Calculated properties

Calculations on AgCu$_{7}$ [P4/mmm, tetragonal] with DFT-PBEsol yield an average volume per atom of 12.0 A^3/atom.

With DFT-PBEsol, we obtain for the Al$_{2}$CFe$_{2}$La$_{2}$ (010) surface [C2/m, monoclinic] (4.2-Å-thick slab) a theoretical energy gap of 0.00 eV.

Calculations on Li3NdBi2 [P-3m1] with TASK yield a total magnetic moment per atom of 0.54 μB per atom.

With DFT-PBEsol, we obtain for the point defect Cd$_{Ag}$ in Ag$_{2}$Ca$_{4}$GaZn [R$\bar{3}$m, rhombohedral] (site fraction 1/8) a ΔE$_{sub}$ of -0.20 eV.

Calculations on the (010) surface of AgCd2GaSe4 [Cm] (10.4 Å film) with r2SCAN+D4 yield an ionization potential (IP) of 5.62 eV.

Calculations on the point defect V$_{In}^{0}$ (site 4 of 5) in Ag$_{3}$In$_{5}$ [Pmm2, orthorhombic] (32-atom simulation cell, In-rich chemical potentials) with PET-OMat-S (machine-learned potential) (remark: doubtful: it relaxed to a cell whose proportions differ from the given one's by over 8%) yield a formation enthalpy of 0.23 eV.

With DFT-PBEsol, we obtain for the As$_{3}$Ga$_{3}$In$_{2}$Sb$_{2}$ (100) surface [Imm2, orthorhombic] (6.3-Å-thick slab) an ionization potential (IP) of 4.76 eV.

With DFT-PBEsol, we obtain for the point defect V$_{Al}^{0}$ in AlCNNb [P3m1, trigonal] (periodic cell with 36 atoms) a D(E) averaged from about 0.4 eV below to about 0.4 eV above E$_{F}$ of 0.368 states/eV per atom.

Calculations on the (110) surface of Ca2Ag [Pnma] (5.3 Å film) with DFT-r2SCAN yield a γ$_{surf}$ of 0.58 J/m^2.

Calculations on Pb$_{4}$STe$_{3}$ [C2/m, monoclinic] with WC (remark: doubtful: it includes the strain energy of another functional's geometry) yield a ΔH$_{f}$ of -0.39 eV atom⁻¹.

Calculations on the point defect Bi$_{Ge}$ in Ge$_{2}$Mn [I4/mcm, tetragonal] (site fraction 1/16) with vdW-DF2 yield a D(E) averaged from about 0.4 eV below to about 0.4 eV above E$_{F}$ of 0.691 states/eV per atom, a spin polarisation of the electronic states near the Fermi level of 12.13 %, a total spin magnetic moment of the cell of 9.988 Bohr magnetons and a largest single-site spin moment (m$_{max}$) of 1.411 Bohr magnetons.

With DFT-HSE06, we obtain for the point defect V$_{Ga}^{0}$ (site 2 of 3) in Ga$_{3}$In$_{4}$P$_{7}$ [Cm, monoclinic] (periodic cell with 42 atoms) a theoretical largest energy gap near the Fermi level of 0.866 eV and a theoretical energy gap between occupied and unoccupied states of 0.000 eV.

Calculations on the InNbO$_{4}$ (110) surface [C2/m, monoclinic] (11.1-Å-thick slab) with HISS yield an ionization potential (IP) of 8.65 eV.

With SOGGA, we obtain for Sr2PdAuZn2 [Pmc21] an average volume per atom of 22.0 A^3/atom.

With DFT (LDA), we obtain for the point defect He$_{i}^{0}$ in Al$_{2}$Ti$_{3}$W [P4/mmm, tetragonal] (periodic cell with 24 atoms) a D(E) averaged from about 0.4 eV below to about 0.4 eV above E$_{F}$ of 0.747 states/eV per atom.

Calculations on the HfZn$_{3}$Zr$_{2}$ (110) surface [P4/mmm, tetragonal] (7.0-Å-thick slab) with DFT-PBEsol yield a D(E) averaged from about 0.2 eV below to about 0.2 eV above E$_{F}$ of 1.134 states/eV per atom.

Calculations on Hg$_{3}$SeTe$_{2}$ [Pm, monoclinic] with MS-B86bl (remark: doubtful: it includes the strain energy of another functional's geometry) yield a ΔH$_{f}$ of -0.19 eV atom⁻¹.

Calculations on the point defect Ca$_{i}^{0}$ in CaIn$_{2}$SnTe$_{4}$ [P2/m, monoclinic] (periodic cell with 32 atoms) with DFT-r2SCAN yield a maximum host-atom displacement of 0.529 angstrom.

Calculations on the point defect N$_{C}$ in CGaMo$_{2}$ [R3m, rhombohedral] (site fraction 1/7) with DFT-r2SCAN yield a cell length a of 3.012 angstrom, a length of lattice vector c of 20.02 angstrom, a mean distance between the dopant and its 6 nearest neighbours of 2.118 angstrom and a lattice volume change on a per-atom basis of -0.281 %.

Calculations on the point defect Ga$_{Si}$ in Mn$_{2}$Si$_{2}$Y [I4/mmm, tetragonal] (25% Ga substitution) with DFT-PBEsol yield a cell length a of 3.863 angstrom, a length of lattice vector c of 10.39 angstrom, a mean distance between the dopant and its 5 nearest neighbours of 2.435 angstrom and a lattice volume change on a per-atom basis of 2.614 %.

Calculations on CaMo$_{2}$O$_{8}$Pb [I$\bar{4}$, tetragonal] with DFT-r2SCAN yield a ΔH$_{f}$ of -2.40 eV atom⁻¹.

With DFT-HSE06, we obtain for Pb$_{5}$S$_{3}$Se$_{2}$SnTe [Cm, monoclinic] (remark: doubtful: it includes the strain energy of another functional's geometry) a ΔE$_{mix}$ vs. Cm SnPb$_{5}$S$_{3}$Te$_{3}$ and Cm SnPb$_{5}$S$_{3}$Se$_{3}$ of 1.258 meV atom⁻¹.

With PET-OMat-S (machine-learned potential), we obtain for the NbTa$_{4}$W (110) surface [P4/mmm, tetragonal] (6.9-Å-thick slab) a γ$_{surf}$ of 2.36 J/m^2.

Calculations on Co$_{2}$SiZn [Cmmm, orthorhombic] with PBEsol+DMFT yield a largest screened d-shell local moment in the paramagnetic phase of 0.170 Bohr magnetons, a maximum short-time (τ = 0) d-shell moment of 1.311 Bohr magnetons and a quasiparticle mass enhancement factor m*/m$_{b}$ of 1.433.

Calculations on the point defect Ir$_{Pt}$ (next to 8 Pt and 4 Zn) in Pd$_{2}$Pt$_{5}$Zn [I4/mmm, tetragonal] (site fraction 1/25) with PET-OMat-S (machine-learned potential) yield a ΔE$_{sub}$ of 0.38 eV.

Calculations on Mn$_{8}$MoV$_{6}$W [Fmmm, orthorhombic] with PET-OMat-S (machine-learned potential) yield a ΔH$_{f}$ of -0.21 eV atom⁻¹.

As measured, Co2GeMn (L21 Heusler, Fm-3m) has a band gap of 0 eV (metallic, no gap). Calculations on Co$_{2}$GeMn [I4/mmm, tetragonal] with HSE12s yield a theoretical energy gap of 0.00 eV.

With r2SCAN+D3(BJ)-ATM, we obtain for the point defect V$_{Ti}^{0}$ (site 1 of 3) in Cu$_{4}$InTi$_{3}$ [P4/mmm, tetragonal] (periodic cell with 32 atoms) a D(E) averaged from about 0.4 eV below to about 0.4 eV above E$_{F}$ of 0.651 states/eV per atom, a spin polarisation of the electronic states near the Fermi level of 11.41 %, a total spin magnetic moment of the cell of 8.126 Bohr magnetons and a largest single-site spin moment (m$_{max}$) of 1.065 Bohr magnetons.

Calculations on the (100) surface of Rb2CdFCl3 [Immm] (11.1 Å film) with HSE12s yield a theoretical direct band gap of 5.204 eV.

With r2SCAN+D3(BJ)-ATM, we obtain for Hf substituting for Y in La2Y2Lu2O9 [P-3m1] (1 in 6) a ΔE$_{sub}$ of 1.71 eV.

With DFT-PBEsol, we obtain for the (100) surface of CsLiI2 [P4/nmm] (11.0 Å film) a γ$_{surf}$ of 0.12 J/m^2.

Calculations on Ni substituting for Co in Sc3Co2Pd [P4/mmm] (1 in 8) with DFT-PBEsol yield a D(E) averaged from about 0.4 eV below to about 0.4 eV above E$_{F}$ of 0.600 states/eV per atom, a spin polarisation of the electronic states near the Fermi level of 5.31 %, a total spin magnetic moment of the cell of 2.046 Bohr magnetons and a largest single-site spin moment (m$_{max}$) of 0.512 Bohr magnetons.